Simulation summary

Co1 Fe6 Ge1 (space group R-3m, No. 166) by r²SCAN, with independent particles -> k (film, λ = 248 nm) 2.19, n_film(248 nm) 1.45
BaRhP (space group P213), (221) surface by r2SCAN -> surface energy σ 0.97 J m⁻²
Ga1 Ge1 O3 (space group P-31m, No. 162) by r²SCAN, harmonic -> r2SCAN wavenumber of the lowest Γ-point optical phonon (negative when imaginary) 144 1/cm, highest optical phonon frequency at the Gamma point calculated with r2SCAN without LO/TO splitting 797 1/cm, r2SCAN minimum phonon frequency ω_min over cell-doubling modes (< 0 if imaginary) 51 1/cm, largest imaginary phonon frequency (r2SCAN, given as negative, 0 if none) 0 1/cm, maximum phonon frequency (r2SCAN) 798 1/cm, phonon DOS centroid (r2SCAN) 395 1/cm
27R-SiC (space group R3m) by r2SCAN -> modulus of rigidity 202 GPa, Young's modulus of elasticity 468 GPa; vs experiment: SiC (phase not stated): shear modulus 190 GPa (ceramic), Young's modulus 400 GPa (whisker)
ordered In0.5Al0.5Sb (space group P-4m2, No. 115) by r²SCAN+rVV10 -> total (electronic + ionic) dielectric constant 13.7
B6 Nb2 Ti3 (space group Cmmm, No. 65) by r2SCAN -> bandwidth of hyperbolic dispersion 0.00 eV, chroma C* 1, perceptual lightness L* 75, red–green coordinate a* -1, CIE 1976 colour parameter b* 1, lowest principal plasma energy 3.07 eV
(10-13) Cl1 H1 N1 Pr1 surface (space group P6_3mc, No. 186) by r²SCAN+rVV10 (remark: may be polar) -> surface energy σ 0.95 J m⁻²
O8 Sr1 Te3 (space group C2/c, No. 15), temperature: 300 by HSE06 -> κL along the highest-κL direction (BTE, HSE06, 300 K) 6.55 W/(m·K), isotopically pure mean κL at room temperature (HSE06, BTE) 4.36 W/(m·K), four-phonon scattering fraction for heat-carrying phonons at room temperature (BTE, HSE06) 4.4 %, κ-weighted median phonon MFP (HSE06, BTE, 300 K) 39.7 nm, aa component of the lattice thermal conductivity tensor at room temperature (phonon Boltzmann equation, DFT-HSE06) 3.50 W/(m·K), κ_lat along the b axis at room temperature from the phonon Boltzmann equation in HSE06 2.91 W/(m·K)
Ca1 Y1 (space group R-3m, No. 166) by PBEsol -> ρ(300 K) 96.5 μΩ cm
Cl4 Cs2 F2 Hf1 (space group C2/m, No. 12) by r²SCAN+rVV10 -> calculated density 4.01 g cm⁻³, E_compound − E_competing phases 36 meV/atom, cohesive energy Ec 4.54 eV/atom
Hf2MoSi2 (space group P4/mbm) by r2SCAN -> calculated density 10.19 g cm⁻³, E_compound − E_competing phases -25 meV/atom, cohesive energy Ec 6.35 eV/atom, electronic density of states at the Fermi level N(EF) 0.27 per eV per atom
(013) S surface (space group Pnnm, No. 58) by r²SCAN+rVV10 -> surface energy σ 0.15 J m⁻²
(110) Al2 Be1 N4 Si1 surface (space group Pmn2_1, No. 31) by r2SCAN -> IP 6.08 eV
Ti4InAlN2 (space group P-3m1) by Boltzmann equation in r²SCAN+rVV10 (remark: without scattering by electrons; metallic, and in good metals electrons carry most of the heat; the lattice part leaves out scattering by electrons, so may be too high) -> κph anisotropy ratio (max/min, 300 K, r2SCAN-BTE) 4.82, lowest directional κL at room temperature (r2SCAN, phonon BTE) 6.10 W/(m·K), direction-averaged lattice contribution to the thermal conductivity at room temperature from Boltzmann transport theory at the r2SCAN level 21.64 W/(m·K)
PrScO3 (space group Pnma) by Boltzmann equation in r²SCAN -> relative coherence contribution to the lattice thermal conductivity at room temperature (BTE, r2SCAN) 7.43 %, κph anisotropy ratio (max/min, 300 K, r2SCAN-BTE) 1.17, lowest directional κL at room temperature (r2SCAN, phonon BTE) 5.04 W/(m·K), average relative linewidth ⟨Γ/ω⟩ at room temperature from the r2SCAN phonon Boltzmann equation 2.40 %, average κL (r2SCAN, 300 K) 5.5 W/(m·K)
Zn2TeS (space group Cm), (30-1) surface by r2SCAN -> surface energy σ 0.40 J m⁻²
ordered Sc0.5Al0.5N (space group Pmc2_1, No. 26) by HSE06 -> aa component of the lattice thermal conductivity tensor at room temperature (phonon Boltzmann equation, DFT-HSE06) 61.50 W/(m·K), κ_lat along the b axis at room temperature from the phonon Boltzmann equation in HSE06 40.25 W/(m·K), BTE-predicted c-direction phonon thermal conductivity κph at room temperature in HSE06 58.61 W/(m·K), κ-weighted median phonon MFP (HSE06, BTE, 300 K) 79.5 nm, isotopically pure mean κL at room temperature (HSE06, BTE) 53.51 W/(m·K), four-phonon scattering fraction for heat-carrying phonons at room temperature (BTE, HSE06) 3.1 %
Mg1 Pd6 Tl1 (space group I4mm, No. 107) by r2SCAN -> magnetic moment per atom 0.00 μB per atom
(130) beta-WB surface by r2SCAN -> surface energy σ 2.55 J m⁻²
H1 La4 N3 (space group Cmmm, No. 65) by r2SCAN -> volume 18.4 A^3/atom
As2 Ga4 Ge1 Se1 (space group I-42m, No. 121) by strained cells' levels (r²SCAN, without spin-orbit coupling) -> deformation potential constant for holes 1.7 eV
(0001) N3 Sc4 Tl1 surface (space group P6_3/mmc, No. 194) by r2SCAN -> surface energy σ 1.74 J m⁻²
Ge1 Sc2 Se1 (space group R-3m, No. 166) by r²SCAN+rVV10 -> calculated density 4.85 g cm⁻³, E_compound − E_competing phases 6 meV/atom, cohesive energy Ec 5.24 eV/atom, electronic density of states at the Fermi level N(EF) 0.15 per eV per atom
C2 Nb2 Zr1 (space group R3m, No. 160) by r2SCAN -> magnetic moment per atom 0.00 μB per atom
F6 Pd1 Rb2 (space group Fm-3m, No. 225) by r²SCAN+rVV10 -> volume 16.5 A^3/atom; vs experiment: volume 17.48 Å³/atom (diffraction)
As2 Cu2 Sr1 (space group C2/m, No. 12) by r2SCAN -> calculated density 6.45 g cm⁻³, E_compound − E_competing phases -14 meV/atom, cohesive energy Ec 3.67 eV/atom, electronic density of states at the Fermi level N(EF) 0.22 per eV per atom
(21-30) Al2 Ba1 O4 surface (space group P6_3, No. 173) by r2SCAN -> surface energy σ 1.47 J m⁻²
(10-13) Ba1 Ca2 O3 surface (space group P-3m1, No. 164) by r2SCAN -> surface energy σ 0.65 J m⁻²
O6 Ru2 Sr1 (space group P-31m, No. 162) by harmonic phonons in HSE06 (as a correction to r²SCAN's, with PBEsol+U's Born charges) -> per-axis RMS thermal displacement of O atoms at 298 K from HSE06 0.088 Å, average O phonon frequency (HSE06) 446 1/cm
Hg1 K1 Sb1 (space group P6_3/mmc, No. 194) by r²SCAN+rVV10 -> magnetic moment per atom 0.00 μB per atom
AgCdInS3 (space group Cm) by HSE06 -> calculated E_gap 1.25 eV
Li1 Mn2 O11 P3 (space group C2, No. 5) by r2SCAN -> volume 11.7 A^3/atom